First-principles data

[r²SCAN] TiHfCN (C2/m, #12): a = 10.38 Å, length of lattice vector b = 3.147 Å, lattice parameter c = 5.450 Å, theoretical density = 9.560 g/cc, average nearest-neighbor distance = 2.199 Å, lattice angle β of the conventional cell = 100.1 deg
[PBEsol] Sb₃TeS (P2/m, #10), 1/1 superlattice: cell volume per atom = 27.8 Å³ per atom
[r²SCAN] SrAuBi (P63mc): cell volume per atom = 30.0 Å³ per atom [lab value: SrAuBi (P63/mmc): volume = 28.80 Å³/atom (diffraction)]
[HSE12s] Sr2Cu2AlGaN2 (P4mm), 1 + 1 superlattice: calculated band-gap energy = 0.00 eV